Hf3Fe2CoPt6 (C2/m)
functional: HISS
remark: doubtful
V/N: 15.7 A^3/atom

Zr2AuZn (Pmmm)
functional: AM05
V/N: 18.4 A^3/atom

CaAl2Te4 (P4/nbm)
functional: r2SCAN meta-GGA
V/N: 32.0 A^3/atom

Sn2In2STe4 (P-3m1)
functional: DFT-LDA
V/N: 28.5 A^3/atom

CaPdTe (P-6m2)
functional: AM05+SOC
V/N: 23.8 A^3/atom

BaAlAu2Zn (I-4m2)
functional: HSE12s+SOC
V/N: 23.2 A^3/atom

Al2NP (Pmc21)
functional: r2SCAN meta-GGA
V/N: 14.7 A^3/atom

CdPbS2 (P4/mmm)
functional: HSE06 hybrid DFT
V/N: 23.5 A^3/atom

SiGe (Fmmm), -1% biaxial strain in the (001) plane
functional: PET-OMAD-S (machine-learned potential)
V/N: 22.2 A^3/atom

Al7As2Sb5 (R3m), -2% uniaxial strain along [11-20]
functional: PET-OMAD-S (machine-learned potential)
V/N: 27.0 A^3/atom

MgGa2Ge2 (I4/mmm)
functional: HSE06 hybrid DFT
V/N: 20.6 A^3/atom

zinc-blende gallium antimonide
functional: DFT (PBEsol)
V/N: 28.5 A^3/atom

half-Heusler lithium zinc phosphide
functional: r2SCAN meta-GGA
V/N: 15.5 A^3/atom
observed: volume 16.08 Å³/atom (diffraction)

Zn4Pd2GaAl (P-6m2)
functional: SevenNet-l3i5 (machine-learned potential)
V/N: 15.8 A^3/atom

ordered AlP0.5As0.5 (P3m1)
functional: GFN1-xTB (tight binding)
V/N: 21.4 A^3/atom

barium zinc oxysulfide (P6_3mc)
functional: MS0
V/N: 21.6 A^3/atom
observed: BaZnOS (Cmcm): volume 19.47 Å³/atom (240 K, diffraction)

SrBi2SnO6 (R3), at 4 GPa
functional: WC
V/N: 15.1 A^3/atom

BaSrTa2N2O4 (I4mm)
functional: SevenNet-0 (machine-learned potential)
V/N: 14.0 A^3/atom

WNi3In2 (P4/mmm)
functional: MS0
V/N: 14.2 A^3/atom

CaSnTe2 (P4/mmm)
functional: r2SCAN meta-GGA
V/N: 32.6 A^3/atom

indium(III) oxide (P6_3/mmc)
functional: r2SCAN+SOC
V/N: 13.4 A^3/atom
observed: In2O3 (R-3c): volume 12.61 Å³/atom (diffraction)

RuSi (Pnma)
functional: r2SCAN meta-GGA
V/N: 13.4 A^3/atom

CsRbHCl (R3m), +0.8% biaxial strain in the (0001) plane
functional: r2SCAN meta-GGA
V/N: 35.1 A^3/atom

chalcopyrite AgAlS2 (I-42d), +1.2% biaxial strain in the (110) plane
functional: HSE06 hybrid DFT
V/N: 21.6 A^3/atom
observed: unstrained AgAlS2 (I-42d): volume 20.80 Å³/atom (diffraction)